Calculated properties

| Compound | Space group | Case | Theory | V/N [A^3/atom] | observed |
|---|---|---|---|---|---|
| ScNbSn | P4/nmm | - | PET-OMAD-S (machine-learned potential) | 21.1 | - |
| LiInO₂ | P3m1, no. 156 | - | PBEsol | 11.8 | - |
| MgScAgNi | F-43m | - | PBEsol | 16.5 | - |
| Co₃Si | P6₃/mmc, no. 194 | -2.4% axial strain in the [0001] direction | rVV10 | 10.5 | - |
| K4TeSe | P4/mmm | - | vdW-DF3-opt2 | 40.3 | - |
| V₅FeRu₂ | Cmmm, no. 65 | - | HSE12 | 12.6 | - |
| RhSn₂ | I4/mcm, no. 140 | - | AM05 | 19.3 | volume = 19.25 Å³/atom (diffraction) |
| Sc2C | P-3m1 | -0.5% biaxial strain in the (0001) plane | PET-OMat-S (machine-learned potential) | 17.9 | - |
| chalcopyrite CuBSe₂ | - | (100) biaxial strain, ε = -1.5% | PBEsol | 16.3 | - |
| IrNi | Pmmn, no. 59 | - | BEEF-vdW | 13.0 | - |
| AgGe₂P₃ | Cm, no. 8 | - | PBEsol | 20.7 | - |
| thortveitite-type Y₂Si₂O₇ | - | - | LDA | 12.6 | volume = 12.91 Å³/atom (100 K, diffraction) |